DFT results

Crystal & Symmetry & Case & Functional & Remark & Result & measured \\
\hline
ordered Cs$_{1.5}$Rb$_{0.5}$CuP & Pm & Si$_{P}$ center (10-fold site), 1 out of 8 & r2SCAN & - & substitution energy 2.08 eV & - \\
Ba3RuFe2O9 & P-3m1 & - & r2SCAN & - & theoretical band gap 0.00 eV & - \\
TaNb5C6 & R32 & S substituting for C (site 3 of 3), 1 in 12 & LDA & doubtful: it includes the strain energy of another functional's geometry & substitution energy 0.19 eV & - \\
ordered In$_{0.25}$Al$_{0.75}$As$_{0.5}$P$_{0.5}$ & Pmm2 & - & r2SCAN & - & mean distance from P to its 4 nearest neighbours 2.434 Å & - \\
In$_{8}$Ga$_{4}$Sb$_{5}$P$_{7}$ & C2 & - & PET-OMAD-S (machine-learned potential) & - & volume 26.9 Å³/atom & - \\
KIrF$_{6}$(11$\bar{2}$0) surface & R$\bar{3}$m & 11.4 Å thin film & HSE06 & - & theoretical band gap 1.49 eV & - \\
MgAgZn$_{2}$ & I4/mmm & Al$_{Zn}$ center, 1 out of 16 & PBEsol & - & density of states within about 0.4 eV of the Fermi level 0.276 states/eV per atom & - \\
BaSrBiF2 & I4mm & (100) surface, 4.1 Å film & PBEsol & - & mean distance to the nearest neighbour 2.617 Å; distance between the film's outermost nuclei 4.383 Å; shortest distance between two atoms 2.372 Å & - \\
kesterite Cu$_{2}$ZnGeTe$_{4}$ & - & vanadium substituting for Cu (site 2 of 2), 1 out of 8 & HSE06 & doubtful: the moment doesn't fit the electron count, so bands are partly filled on this k-mesh & theoretical gap between filled and empty levels 0.000 eV; net spin moment of the cell 2.75 μB; largest spin moment on one atom 2.505 μB & - \\
SrIrRhO$_{6}$ & P312 & - & PBEsol+SOC & - & density of states within about 0.4 eV of the Fermi level 0.678 states/eV per atom; largest spin moment on one atom 0.040 μB & - \\
ScHfSb & P4/nmm & Mg substituting for Sc, 1 in 8 & vdW-DF2 & - & substitution energy 0.60 eV & - \\
Mo$_{2}$GaC MAX phase & - & Co$_{Mo}$ center, 1 out of 16 & r2SCAN & - & lattice constant a 3.058 Å; lattice constant c 12.97 Å; mean distance from the doped site to its 3 nearest neighbours 1.941 Å; change in volume per atom -1.091 % & - \\
Ga$_{2}$SbBi & P$\bar{4}$m2 & Ga$_{Sb}$ (q = 0) center, supercell size: 32 atoms, reference: pure elements & PBEsol & doubtful & defect formation energy 0.55 eV & - \\
ordered InP$_{0.25}$As$_{0.5}$Sb$_{0.25}$ & I$\bar{4}$ & C$_{As}$ center (site 2 of 2), 1 out of 8 & r2SCAN & - & lattice constant a 6.075 Å; lattice constant c 12.29 Å; mean distance from the doped site to its 4 nearest neighbours 2.250 Å; change in volume per atom -3.353 % & - \\
Mg$_{3}$RhAg & C2/c & In$_{Mg}$ center (next to 2 Ag, 9 Mg and 3 Rh), 1 out of 18 & r2SCAN & - & density of states within about 0.4 eV of the Fermi level 0.366 states/eV per atom & - \\
PtIn$_{5}$ & Fmmm & Sn$_{In}$ center (site 2 of 3), 1 out of 20 & AM05 & - & density of states within about 0.4 eV of the Fermi level 0.281 states/eV per atom & - \\
GaScInN$_{3}$ & Cc & - & SOGGA11 & doubtful: it includes the strain energy of another functional's geometry & energy of mixing from GaIn2N3 and GaSc2N3 in the Imm2 structure -6.286 meV/atom & - \\
ZnMoO$_{4}$ & C2/c & - & HSE06 & - & theoretical band gap 4.08 eV & ZnMoO4 (wolframite, P2/c): band gap 3.22 eV \\
Mg$_{3}$CdZn$_{3}$O$_{7}$ & Cm & - & HSEsol & - & theoretical widest gap near the Fermi level 2.756 eV; theoretical gap between filled and empty levels 2.756 eV & - \\
Nb$_{6}$SnS$_{8}$ & P$\bar{3}$ & - & r2SCAN & - & density of states within about 0.4 eV of the Fermi level 0.243 states/eV per atom & - \\
Sc$_{5}$PS$_{4}$ & Immm & S$_{i}$ (q = 0) center, 30 atoms/cell & PBEsol & - & density of states within about 0.4 eV of the Fermi level 0.427 states/eV per atom & - \\
CuAsO4 & C2/c & neutral Cu vacancy, 36-atom cell & DSH & - & net spin moment of the cell 3 μB; largest spin moment on one atom 0.728 μB & - \\
Cd5Se3Te2 & I-4m2 & neutral Se vacancy (site 2 of 2), 30-atom cell & SCAN0 & - & theoretical widest gap near the Fermi level 2.457 eV; theoretical gap between filled and empty levels 2.457 eV & CdSe0.6Te0.4 (hexagonal, P63mc): band gap 1.55 eV (film, optical absorption) \\
Fe$_{3}$GaAl & R$\bar{3}$m & - & PBEsol & - & lattice constant a 4.947 Å; lattice constant c 18.29 Å & - \\